With MACE-MPA-0 (machine-learned potential), we obtain for Fe$_2$CoNiB$_4$ in Pm, monoclinic a bulk modulus of 253 GPa.
Calculations on rock-salt HfC in Fm-3m, cubic with PBE yield a volume of 13 Å³ per atom.
Calculations on MoSnSi in P3$_2$12, trigonal (-2% biaxial strain in the (0001) plane) with MACE-MPA-0 (machine-learned potential) yield a lowest optical phonon at the zone centre (negative if imaginary) of 76.00 cm⁻¹.
Calculations on Rb3TiF7 in P4/mbm with PBEsol yield a formation energy of -3.3 eV per atom.
With r2SCAN, we obtain for AgScTe2 in P4/mmm (at 1 GPa) a density of states within about 0.2 eV of the Fermi level of 0.349 states/eV per atom and a mean Fermi velocity of 4.901 10⁵ m/s.
With CHGNet 0.3.0 (machine-learned potential), we obtain for InGaO3 in R-3 (+0.5% biaxial strain in the (0001) plane) an energy relative to the unstrained cell of 0.439 meV/atom and a mean in-plane stress, positive in tension of 1.238 GPa.
Calculations on AsSbSe$_2$Te in R3m, rhombohedral with GLLB-SC (remark: doubtful: the k-points may have missed a band edge, or a crossing of bands) yield a mean electron effective mass of 0.20 electron masses.
With PBEsol+U, we obtain for SrMgNi4O8 in I-4m2 (spins ferromagnetic) a net magnetic moment of 0.3 μB per atom.
Calculations on WRe$_2$ in Fmmm, orthorhombic with PET-OMat-S (machine-learned potential) yield a volume of 15 Å³ per atom.
Calculations on beta-Si$_3$N$_4$ (+1% biaxial strain in the (0001) plane) with PET-OMat-S+D3(BJ) (machine-learned potential) yield a volume of 11 Å³ per atom. Experiment gives unstrained Si3N4 (P63/m) a volume of 10.39 Å³/atom (200 K, diffraction).
With PBE, we obtain for Al$_7$InN$_4$P$_4$ in Cm, monoclinic (+2% biaxial strain in the (010) plane) a longest distance from P to its first shell of neighbours of 2.451 Å and a strain normal to the (010) plane of -1.145 %.
Calculations on delafossite CuInO$_2$ (+0.75% biaxial strain in the (0001) plane) with PET-OMAD-S (machine-learned potential) yield a lowest optical phonon at the zone centre (negative if imaginary) of 117.3 cm⁻¹.
Calculations on SrO$_2$ in I4/mmm, tetragonal with r2SCAN yield a mean electron effective mass of 0.59 electron masses.
With LDA, we obtain for rock-salt CaTe in Fm-3m, cubic a calculated smallest direct gap of 2.465 eV.
With PET-OMAD-S (machine-learned potential), we obtain for w-BN (-0.75% biaxial strain in the (0001) plane) an energy relative to the unstrained cell of 2.183 meV/atom and a mean in-plane stress, positive in tension of -8.048 GPa.
With PET-MAD-S 1.6 (machine-learned potential), we obtain for Ga3NPAs in P3m1 (remark: without LO-TO splitting) a highest zone-center phonon frequency of 587 cm⁻¹.